Calculated properties

Compound & Symmetry & Case & Functional & Result & measured \\
\hline
KAg2InCl6 & R-3, rhombohedral & - & HSE & theoretical lowest direct bandgap 3.919 eV & - \\
ordered Zn0.25Cd0.75S & I-42m, tetragonal & - & HSE & theoretical lowest direct bandgap 2.346 eV & - \\
ordered Ge0.5Si0.5C & P-6m2, hexagonal & uniaxial ε_[1-100] = +1.5%, ε⊥ = 0 & LDA & theoretical lowest direct bandgap 1.585 eV & - \\
α-vanadium pentoxide & - & - & PBEsol0 & theoretical lowest direct bandgap 4.468 eV & smallest direct gap = 2.3 eV (powder, diffuse reflectance) \\
ordered Ga0.875Al0.125Te & P3m1, trigonal & - & HSE06+D3(BJ) & theoretical lowest direct bandgap 1.514 eV & - \\
K2NaIrH6 & Fm-3m, cubic & - & HSE & theoretical lowest direct bandgap 3.886 eV & - \\
SiSe2 (silicon diselenide) & I-42d, tetragonal & under biaxial strain of +2.4% in the (001) plane & HSE & theoretical lowest direct bandgap 3.588 eV & - \\
Fr2AsOCl4F & I4mm, tetragonal & - & r²SCAN & theoretical lowest direct bandgap 2.353 eV & - \\
SiBr4 (silicon tetrabromide) & I-42m, tetragonal & under an applied pressure of 2 GPa & HSE06+D3 & theoretical lowest direct bandgap 5.452 eV & - \\
ZnWO4 & P2/c & -2.4% uniaxial strain along [001] & GW (G₀W₀@HSE06) & theoretical lowest direct bandgap 4.969 eV & - \\
Cs2Cu2SSe & Amm2, orthorhombic & - & HISS+SOC & theoretical lowest direct bandgap 3.012 eV & - \\
GaAl3AsSb3 & R3m & - & HSE & theoretical lowest direct bandgap 0.863 eV & - \\
Cd2Zn3S2Se3 & Imm2, orthorhombic & under biaxial strain of +0.5% in the (001) plane & RS-DDH & theoretical lowest direct bandgap 2.105 eV & - \\
RbAg2AuS2 & C2/m, monoclinic & under biaxial strain of +0.8% in the (010) plane & HSE & theoretical lowest direct bandgap 2.970 eV & - \\
Se (selenium) & Cmcm, orthorhombic & - & GLLB-SC & theoretical lowest direct bandgap 1.865 eV & Se (P3221): smallest direct gap = 1.95 eV (at an unstated temperature) \\
Pb4Mg3Se2Te5 & R3m, rhombohedral & - & HSE & theoretical lowest direct bandgap 1.400 eV; harmonic mean of the directional hole effective masses 0.888 m_0 & - \\
AuIrS2 & R-3m, rhombohedral & uniaxial strain ∥ [0001]: +1% & GGA-PBEsol & theoretical lowest direct bandgap 1.283 eV & - \\
AgCuGa2O4 & P-6m2 & - & PBEsol+U & theoretical lowest direct bandgap 2.079 eV & - \\
ordered In0.5Ga0.5S & R3m, rhombohedral & - & HSE06+D3(BJ) & theoretical lowest direct bandgap 1.978 eV & - \\
Cd3SnSe4 & I-42m, tetragonal & uniaxial strain ∥ [100]: -1% & HSEsol & theoretical lowest direct bandgap 2.057 eV; strain-induced change in total energy 0.161 meV per atom; uniaxial tensile stress (negative in compression) -0.169 GPa & - \\
Zn4SSe3 & P-43m & - & HSE & theoretical lowest direct bandgap 2.598 eV & - \\
MgZnSSe & Pmm2 & at 1 GPa & HSE & theoretical lowest direct bandgap 3.242 eV & - \\
InGaAl2N4 & I-42m, tetragonal & under biaxial strain of -1.2% in the (001) plane & GW (G₀W₀@r2SCAN) & theoretical lowest direct bandgap 3.352 eV & - \\
YScIn2N4 & Pmm2, orthorhombic & uniaxial ε_[001] = -3%, ε⊥ = 0 & DD-RSH-CAM & theoretical lowest direct bandgap 2.969 eV & - \\